Simulation summary

EAM (force field) predicts that CoNi2Cu (C2/m) (remark: without LO-TO splitting) has a top optical phonon of 313 cm⁻¹. vdW-DF2 gives indium fluoride (Pm-3m) a computed band gap of 2.89 eV. Measurements on InF3 (R-3c) find a band gap of 8.2 eV. PBEsol predicts that ordered Sc0.5In0.5N (R-3m) (-1.5% uniaxial strain parallel to [0001]) (remark: without LO-TO splitting) has a top optical phonon of 586 cm⁻¹. LDA predicts that GaAlAsSb (Pmm2) (-2% isotropic strain within the (001) plane) has a volume of 24.6 Å³ per atom. PET-MAD-S 1.6 (machine-learned potential) predicts that ordered Hf0.5Ti0.5N (Pmmn) (P = 3 GPa) has a volume of 10.4 Å³ per atom. AM05 gives Mg2AlNbO6 (R3) (R3 order with 77% unlike pairs) a computed band gap of 3.54 eV. PBEsol predicts that In6AlP2As5 (Cm) has an energy of formation of -0.23 eV per atom. PET-OMat-S (machine-learned potential) gives SrTiO2Se (Pmm2) (at 7.5 GPa) a lowest optical phonon at the zone centre (negative if imaginary) of -112.9 cm⁻¹. GLLB-SC predicts that SnCSi2O8 (C2) (P = 6 GPa) has a computed band gap of 5.63 eV. PET-OMat-S (machine-learned potential) gives SnMoO5 (Pmn21) a volume of 14.4 Å³ per atom. PBE predicts that zinc-blende ZnSe has a volume of 24.3 Å³ per atom. In the lab, ZnSe (F-43m) shows a volume of 22.55 Å³/atom (diffraction). rev-vdW-DF2 gives Ge4SSe3 (Pm) a lattice constant c of 10.87 Å, a density of 5.085 g/cm³, a mean distance to the nearest neighbour of 2.529 Å and a β of the conventional cell of 90.39 °. HSE06@PBE predicts that InGaAl2N4 (P-42m) has a computed band gap of 3.10 eV. LDA predicts that CdZn2S3 (P3m1) (+1.2% isotropic strain within the (0001) plane) has an energy relative to the unstrained cell of 2.422 meV/atom and a mean in-plane stress, positive in tension of 1.631 GPa. PET-OMAD-S (machine-learned potential) gives ordered Sn1.5Ge0.5C (P6_3mc) (-1.5% isotropic strain within the (11-20) plane) a volume of 19.1 Å³ per atom. PBE+U predicts that EuZnAl (Pnma) has a largest spin moment on one atom of 6.750 μB. PBEsol predicts that ordered Mg0.5Zn0.5O (P4/mmm) (-1.6% uniaxial strain parallel to [110]) has an energy relative to the unstrained cell of 1.802 meV/atom and a uniaxial stress, positive in tension of -3.431 GPa. PBE0@PBE gives ordered InSe0.5S0.5 (P-6m2) a computed smallest direct gap of 1.933 eV. PET-MAD-S 1.6 (machine-learned potential) predicts that CuAlPt2F12 (P-1) has a shear modulus (Hill average) of 25.10 GPa, a Young's modulus (Hill average) of 61.66 GPa, a Poisson's ratio (Hill average) of 0.229, a longitudinal speed of sound in a polycrystal of 3.421 km/s, a transverse speed of sound in a polycrystal of 2.029 km/s and an elastic Debye temperature of 291.7 K. LAK gives AgCo2Al3 (P2/m) a computed band gap of 0.00 eV. PBEsol predicts that FePtNi2 (Pmma) (+2.4% [100] uniaxial strain, lateral dimensions fixed) has a net moment of 1.18 μB per atom. MACE-MPA-0 (machine-learned potential) predicts that Zr2InN (P6_3/mmc) has a volume of 17.5 Å³ per atom. PBEsol gives PbSbAsO6 (P-31c) (-1.2% isotropic strain within the (0001) plane) a mean electron mass of 0.36 electron masses. LDA predicts that ordered Sn0.25Si0.75Se2 (P-4) has an energy of formation of -0.36 eV per atom. EDIP (force field) predicts that R8 silicon (remark: doubtful: it relaxed to a cell whose proportions differ from the given one's by over 8%) has a bulk modulus of 101 GPa. Measurements on it find a bulk modulus of 108 GPa (Si-XII (r8), pressure derivative fixed at 5, compression). r2SCAN gives Cu2InAlO4 (P-3m1) a lowest optical phonon at the zone centre (negative if imaginary) of 52.34 cm⁻¹. PBEsol gives PtPdNi2Si4 (Pm) (+1.2% isotropic strain within the (100) plane) a density of states within about 0.4 eV of the Fermi level of 0.289 states/eV per atom, an energy relative to the unstrained cell of 3.680 meV/atom and a mean in-plane stress, positive in tension of 3.549 GPa. r2SCAN gives V2InSbO6 (P1) a largest spin moment on one atom of 2.510 μB. PBEsol gives Li3NbS4 (P-43m) (+2.25% isotropic strain within the (001) plane) (remark: doubtful) a mean electron mass of 1.89 electron masses. PBE predicts that HfZrO4 (P21/m) has a lattice constant a of 5.247 Å, a lattice constant b of 3.609 Å, a lattice constant c of 7.216 Å, a density of 8.111 g/cm³, a mean distance to the nearest neighbour of 2.074 Å and a β of the conventional cell of 90.04 °. PBE gives Zn2SSe (P3m1) an energy of formation of -0.74 eV per atom. r2SCAN predicts that Cd5SeTe4 (I4/mmm) (at 1 GPa) has a volume of 26.8 Å³ per atom.